{"formula": "fluorite-type CoSi₂", "sg": "Fm3̄m, no. 225", "case": "-2.25% (111) biaxial strain", "xc": "PET-OMAD-S (machine-learned potential)", "remark": "without LO-TO splitting", "highest Γ-point phonon frequency [cm⁻¹]": 361}
{"formula": "indium gallium oxide In₃GaO₆", "sg": "R32, no. 155", "xc": "WC", "remark": "doubtful: it includes the strain energy of another functional's geometry", "energy relative to the ordered R3 structure [meV/atom]": 20.56}
{"formula": "In₂Al₄NP₅", "sg": "Cm, no. 8", "xc": "PET-OMat-S (machine-learned potential)", "E_form [eV per atom]": -0.42}
{"formula": "BiRuTi2O6", "sg": "R3", "xc": "GGA-PBE", "density of states within about 0.2 eV of the Fermi energy [states/eV per atom]": 0.325}
{"formula": "strontium hafnium titanium oxide Sr₂HfTiO₆", "sg": "Pmm2, no. 25", "case": "shear strain of +1.5% between the [010] and [100] directions", "xc": "GGA-PBEsol", "ΔE vs. the undeformed cell [meV/atom]": 0.853, "shearing stress (τ) [GPa]": 1.411}
{"formula": "W₂Mo₂S₅Se₃", "sg": "Cm, no. 8", "case": "shear strain of +6.75% between the [001] and [010] directions", "xc": "PBE+D3(BJ)", "calculated band-gap energy [eV]": 0.82}
{"formula": "indium silver oxide InAg₃O₂", "sg": "Cmce, no. 64", "case": "-1.5% (100) biaxial strain", "xc": "PET-OMat-S (machine-learned potential)", "remark": "doubtful: it relaxed to a cell whose proportions differ from the given one's by over 8%", "cell volume per atom [Å^3/atom]": 20.1}
{"formula": "CaAl2Si2-type BaCd₂As₂", "xc": "CHGNet 0.3.0 (machine-learned potential)", "elastic tensor component C44 [GPa]": 5.98, "Poisson's ratio (Voigt–Reuss–Hill average)": 0.439, "aggregate compressional wave velocity VP [km/s]": 2.552, "shear sound speed (polycrystalline) [km/s]": 0.839, "θD^el [K]": 92.67}
{"formula": "rock-salt LaSb", "sg": "Fm-3m", "case": "+1% biaxial strain in the (001) plane", "xc": "r2SCAN meta-GGA", "remark": "doubtful", "density of states within about 0.2 eV of the Fermi energy [states/eV per atom]": 0.065}
{"formula": "corundum-type In₂S₃", "xc": "GGA-PBEsol", "cell volume per atom [Å^3/atom]": 21.9, "lab value": "volume = 21.83 Å³/atom (diffraction)"}
{"formula": "zirconium tin platinum selenide ZrSnPtSe₆", "sg": "R3, no. 146", "xc": "rev-vdW-DF2", "cell volume per atom [Å^3/atom]": 24.8}
{"formula": "ZrSn₃S₆Te₂", "sg": "Cm, no. 8", "xc": "GGA-PBE", "density of states within about 0.4 eV of the Fermi energy [states/eV per atom]": 0.219}
{"formula": "intermetallic NiAgCu₂", "sg": "P2₁/m, no. 11", "case": "-1% (010) biaxial strain", "xc": "LDA+SOC", "calculated band-gap energy [eV]": 0.00}
{"formula": "zincblende GaP", "sg": "F4̄3m, no. 216", "xc": "r2SCAN meta-GGA", "cell volume per atom [Å^3/atom]": 20.3, "lab value": "volume = 20.24 Å³/atom (diffraction)"}
{"formula": "scandium aluminum oxide ScAlO₃", "sg": "P4/mbm, no. 127", "xc": "MACE-MPA-0 (machine-learned potential)", "arithmetic mean of the Voigt and Reuss shear moduli [GPa]": 117.7, "E_Hill [GPa]": 296.3, "relative energy vs. the R3̄c polymorph [meV/atom]": 128.9, "Poisson's ratio (Voigt–Reuss–Hill average)": 0.258, "aggregate compressional wave velocity VP [km/s]": 9.321, "shear sound speed (polycrystalline) [km/s]": 5.321, "lab value": "ScAlO3 (perovskite, Pnma): shear modulus = 140 GPa (isotropic aggregate), longitudinal speed of sound = 10.08 km/s (isotropic aggregate), transverse speed of sound = 5.72 km/s (isotropic aggregate)"}
{"formula": "intermetallic MgAuGa", "sg": "P6̄2m, no. 189", "case": "+2% (112̄0) biaxial strain, out-of-plane dimension fixed", "xc": "DFT-LDA", "density of states within about 0.2 eV of the Fermi energy [states/eV per atom]": 0.314}